We ran HSE06@PBE on CdZnSi2S6 (R3) (+2.25% shear strain between [11-20] and [1-100]) and found that its calculated direct gap Eg,dir is 2.411 eV.
Measurements on unstrained AlP (F-43m) find a smallest direct gap of 3.6 eV (298 K). When AlP (F-43m, cubic) (in the unit cell of AlAs) is calculated with HSE06@PBE, the calculated direct gap Eg,dir is 3.135 eV.
As measured, HfO2 (phase not stated) has a smallest direct gap of 5.9 eV. We ran HSE06@PBE on anatase HfO2 (I41/amd) and found that its calculated direct gap Eg,dir is 6.580 eV.
We ran HSE06@PBE on hexagonal GeSb4Te7 (P-3m1) (remark: doubtful: the step to a band edge, which was taken from another method's bands, may not hold here) and found that its calculated direct gap Eg,dir is 0.303 eV.
In experiments on unstrained Se (P3221), the smallest direct gap is 1.95 eV (at an unstated temperature). We ran r²SCAN+rVV10 on Se (P3121) (-3% biaxial strain in the (0001) plane) and found that its calculated direct gap Eg,dir is 0.879 eV.
When Cd3SeTe2 (Imm2, orthorhombic) (under biaxial strain of +0.75% in the (010) plane) is calculated with PBEsol, the calculated direct gap Eg,dir is 0.506 eV.
When GeSiN2O (Cm, monoclinic) (uniaxial strain ∥ [010]: +3%) is calculated with HSE06@PBE, the calculated direct gap Eg,dir is 4.555 eV.
We ran B3LYP on In3Ga2P3As2 (R3m) (at 3 GPa) and found that its calculated direct gap Eg,dir is 1.316 eV.
We ran HSEsol on Zr3SrBa2O9 (Pmm2, orthorhombic) and found that its calculated direct gap Eg,dir is 5.023 eV.
As measured, AlLaO3 (R-3c) has a band gap of 5.6 eV (single crystal, optical measurement). We ran LDA on AlLaO3 (P3m1, trigonal) and found that its calculated direct gap Eg,dir is 2.596 eV.
We ran HSEsol on BiSbTe3 (R3m, rhombohedral) and found that its calculated direct gap Eg,dir is 0.258 eV.
We ran HSE06@PBE on Pb2SiGeN4 (P3m1, trigonal) (+2% biaxial strain parallel to (0001), zero out-of-plane strain) and found that its calculated direct gap Eg,dir is 2.346 eV.